Ag3PS4 [Pmn21], (100) surface, 3.8 Å film by LAK -> calculated direct gap E_g,dir 2.267 eV [experiment: bulk Ag3PS4 (Pmn21): optical gap 2.43 eV (at room temperature, by diffuse reflectance)]
ordered Ga0.6Al0.4P0.8As0.2 [#8], (010) surface, 7.8 Å film by HSE06@PBE -> calculated direct gap E_g,dir 2.238 eV
MgCd2SeTe2 [#156], (11-20) surface, 8.9 Å film by PBEsol+D3 -> calculated direct gap E_g,dir 1.723 eV
BiSeI [Pnma], (010) surface, 4.2 Å film by HSE06@PBE -> calculated direct gap E_g,dir 2.882 eV [experiment: BiSeI (Pnma): smallest direct gap 1.39 eV (film, room-temperature photoluminescence peak)]
In2NP [#156], (11-20) surface, 5.7 Å film by PBE+D3(BJ) -> calculated direct gap E_g,dir 0.715 eV
Si2N2O [Cmc21], (110) surface, 18.9 Å film by HSE06@PBE -> calculated direct gap E_g,dir 5.391 eV
As2SSe2 [#8], 2D form, 1 layer by HSE06@PBE -> calculated direct gap E_g,dir 1.664 eV
Ga2NP [Pmn21], (100) surface, 7.0 Å film by LDA -> calculated direct gap E_g,dir 1.859 eV